DFT (r2SCAN) predicts that Heusler Co2MnSi (Fm-3m, #225) (remark: without LO-TO splitting) has an ω_max(Γ) of 327 cm-1.
r²SCAN+rVV10 predicts that Ruddlesden–Popper Cs2SnI2Cl2 (I4/mmm) (remark: has imaginary modes; without LO-TO splitting) has an ω_max(Γ) of 112 cm-1.
r²SCAN+U gives monoclinic O6Si2W (C2/c, #15) (remark: without LO-TO splitting) an ω_max(Γ) of 1126 cm-1.
DFT (r2SCAN) predicts that monoclinic Ba2F8Ge (C2/m, #12) (remark: has imaginary modes; without LO-TO splitting) has an ω_max(Γ) of 645 cm-1.
r²SCAN+U predicts that triclinic B6InMnO18Sr6 (P-1, #2) (remark: without LO-TO splitting) has an ω_max(Γ) of 1318 cm-1.
DFT (r2SCAN) gives cubic niobium cobalt silicide Nb3Co2Si (Fd-3m, #227) (remark: without LO-TO splitting) an ω_max(Γ) of 401 cm-1.
As measured, Ho2O3 (Ia-3) has a highest zone-centre phonon of 590 cm⁻¹ (powder, Raman). DFT (r2SCAN) gives B-type Ho2O3 (remark: without LO-TO splitting) an ω_max(Γ) of 630 cm-1.
DFT (r2SCAN) predicts that CsNi(CN)2Br (I4/mmm) (remark: without LO-TO splitting) has an ω_max(Γ) of 2218 cm-1.
DFT (r2SCAN) predicts that orthorhombic barium calcium germanide BaCa3Ge2 (Pmc21, #26) (remark: without LO-TO splitting) has an ω_max(Γ) of 211 cm-1.
DFT (r2SCAN) predicts that rhombohedral As4Ga4HgS (R3m, #160) (remark: without LO-TO splitting) has an ω_max(Γ) of 356 cm-1.
r²SCAN+rVV10 predicts that CaLaAsSe (R3m) (remark: without LO-TO splitting) has an ω_max(Γ) of 216 cm-1.
r²SCAN+rVV10 predicts that monoclinic As2Sb4Se3 (C2/m, #12) (remark: has imaginary modes; without LO-TO splitting) has an ω_max(Γ) of 207 cm-1.
r²SCAN+rVV10 predicts that MgZnTe2 (I-42d) (remark: without LO-TO splitting) has an ω_max(Γ) of 263 cm-1.
DFT (r2SCAN) gives CrB-type AlHf (remark: without LO-TO splitting) an ω_max(Γ) of 407 cm-1.
r²SCAN+U predicts that monoclinic iron gallium vanadium oxide FeGa2VO6 (C2/c, #15) (remark: has imaginary modes; without LO-TO splitting) has an ω_max(Γ) of 773 cm-1.
r²SCAN+U gives cubic K2N6NiO12Sr (Fm-3, #202) (remark: without LO-TO splitting) an ω_max(Γ) of 1410 cm-1.
r²SCAN+U predicts that hexagonal FeH2KO6P2 (P63mc, #186) (remark: without LO-TO splitting) has an ω_max(Γ) of 2561 cm-1.
DFT (r2SCAN) predicts that X1-Er2O5Si (remark: without LO-TO splitting) has an ω_max(Γ) of 1048 cm-1.
DFT (r2SCAN) predicts that SrNi2Sb2 (I4/mmm) (remark: has imaginary modes; without LO-TO splitting) has an ω_max(Γ) of 212 cm-1.
DFT (r2SCAN) predicts that La2Te4O11 (C2/c) (remark: without LO-TO splitting) has an ω_max(Γ) of 790 cm-1.
DFT (r2SCAN) gives orthorhombic strontium niobium oxide Sr5Nb5O17 (Pnnm, #58) (remark: has imaginary modes; without LO-TO splitting) an ω_max(Γ) of 847 cm-1.
r²SCAN+rVV10 gives monoclinic rubidium hafnium bromide RbHf2Br9 (P2/c, #13) (remark: without LO-TO splitting) an ω_max(Γ) of 244 cm-1.
DFT (r2SCAN) predicts that cubic tantalum aluminum carbide Ta3Al3C (Fd-3m, #227) (remark: without LO-TO splitting) has an ω_max(Γ) of 649 cm-1.
r²SCAN+rVV10 gives rhombohedral CrS3Si (R-3, #148) (remark: without LO-TO splitting) an ω_max(Γ) of 615 cm-1.